PBEsol predicts that kesterite CZTSe has a volume of 22.6 Å³ per atom. As measured, Cu2ZnSnSe4 (I-42m) has a volume of 22.93 Å³/atom (diffraction).

SevenNet-0 (machine-learned potential) gives Al5CuIr [P-6m2] a volume of 15.1 Å³ per atom.

PBEsol predicts that Ru8N5 [P4/mmm] has a volume of 10.7 Å³ per atom.

PET-OMat-S (machine-learned potential) gives wolframite-type iron tungstate (uniaxially strained by -2% along [001]) a volume of 11.8 Å³ per atom. In experiments on unstrained FeWO4 (P2/c), the volume is 11.66 Å³/atom (diffraction).